## GaTe (gallium(II) telluride), sheet, in-plane strain: +3%, biaxial
r2SCAN meta-GGA results
remark: without LO-TO splitting
highest phonon wavenumber at q = 0 (without LO–TO splitting): 281 cm^-1

## BiSbSTe2 (space group Cm), -1.6% equibiaxial strain in (100)
PBE+D3(BJ) results
unit-cell parameter a: 19.94 Å
b lattice parameter: 4.126 Å
cell length c: 7.158 Å
ρ: 7.027 g/cm³
mean distance to the closest neighbouring atom: 2.904 Å
shortest S nearest-neighbour distance: 2.686 Å

## NbReS2Se2 (space group P-6m2), +2% uniaxial strain parallel to [1-100]
r²SCAN+D3(BJ) results
volume per atom: 20.1 Å^3/atom

## wurtzite InAs (space group P63mc)
PET-OMat-S+D3(BJ) (machine-learned potential) results
frequency of the lowest Γ-point optical mode (negative values denote imaginary frequencies): 37.37 cm^-1

## beta-HGaO2
r²SCAN+rVV10 results
calculated lowest direct band-gap energy E_dir: 4.027 eV
expt.: HGaO2 (Pnma): band gap 4.9 eV (nanostructure, UV-vis absorption)

## SnHgSTe (space group Pmm2)
r2SCAN meta-GGA results
D(E) averaged from about 0.2 eV below to about 0.2 eV above EF: 0.158 states/eV per atom
mean magnitude of the group velocity on the Fermi surface: 5.896 10⁵ m/s

## AlNO4 (space group I-4)
DFT (PBEsol) results
calculated band gap: 5.82 eV

## HfTi3O8 (space group Cmmm)
DFT (PBEsol) results
remark: doubtful
electron band mass: 0.99 m_0

## Hf3ZrS8 (space group P-4m2)
HSE06@PBE results
calculated lowest direct band-gap energy E_dir: 1.724 eV

## Mg2LaTaO6 (space group R-3), +2% biaxial strain in the (0001) plane
MACE-MPA-0 (machine-learned potential) results
volume per atom: 13.5 Å^3/atom

## BaFe2PbO6 (space group P4/mmm)
DFT (PBEsol) results
volume per atom: 11.5 Å^3/atom

## CsCNS (space group Pnma), shear strain of +1.2% between the [010] and [001] directions
HSE06@PBE results
calculated lowest direct band-gap energy E_dir: 5.398 eV

## CoNi2Si6 (space group Immm), -1% uniaxial strain parallel to [100]
DFT (PBEsol) results
maximum first-shell bond length around silicon: 2.329 Å

## ordered Ga1.5In0.5O3 (space group R3)
SevenNet-l3i5 (machine-learned potential) results
volume per atom: 10.8 Å^3/atom

## Ba2CuTeSe6 (space group I4/m)
DFT (PBEsol) results
D(E) averaged from about 0.2 eV below to about 0.2 eV above EF: 0.242 states/eV per atom

## NiO (nickel monoxide), sheet
HSE06 hybrid DFT results
remark: doubtful: the k-mesh, or the interpolation on it, may be too coarse
highest spin magnetic moment among all atomic sites: 0.930 Bohr magnetons